compound & symmetry & system & theory & result & lab value \\
\hline
Al₂B₃N₅ & Imm2 & at 6 GPa & HLE17 & computed smallest direct gap 4.389 eV & - \\
KNa2Au3SbP & R3m & -0.8% biaxial strain in the (0001) plane & HSE06 & computed smallest direct gap 0.927 eV; energy relative to the unstrained cell 0.501 meV/atom; mean in-plane stress, positive in tension -0.402 GPa & - \\
Sc3AlN4 & R-3m & - & GGA-PBEsol & computed smallest direct gap 1.429 eV & - \\
Zn₇S₂Se₃Te₂ & R3m & - & HSE12s & computed smallest direct gap 1.355 eV; hole mass (harmonic mean over directions) 0.324 m_e & - \\
LiTaO₃ (lithium tantalate) & Cmmm & - & r²SCAN & computed smallest direct gap 3.417 eV & LiTaO3 (R3c): smallest direct gap 4.9 eV (298 K) \\
wurtzite boron phosphide & - & +0.8% uniaxial strain along [11-20] & HSE06 & computed smallest direct gap 3.549 eV & BP (F-43m): smallest direct gap 4.25 eV (film, photo- and electroreflectance) \\
In2AlN3 & P63mc & - & HSE06 & computed smallest direct gap 1.526 eV & - \\
strontium palladium hydride SrPdH₄ & Immm & +1.5% shear strain between [001] and [100] & HSEsol & computed smallest direct gap 3.173 eV; energy relative to the unstrained cell 0.093 meV/atom; shear stress 0.167 GPa & - \\
potassium zinc antimonide K₄ZnSb₂ & R3̄m & - & GGA-PBEsol & computed smallest direct gap 0.964 eV & - \\
KAgCl₂ (potassium dichloroargentate) & R3̄m & - & DD-RSH-CAM & computed smallest direct gap 7.906 eV & - \\
Al₂S₃ (aluminum sulfide) & R3̄ & - & HSE06 & computed smallest direct gap 3.389 eV & Al2S3 (α, P61): band gap 4.1 eV (300 K) \\
Al2BP2As & I-4m2 & +2% uniaxial strain along [100] & HSE06 & computed smallest direct gap 1.470 eV & - \\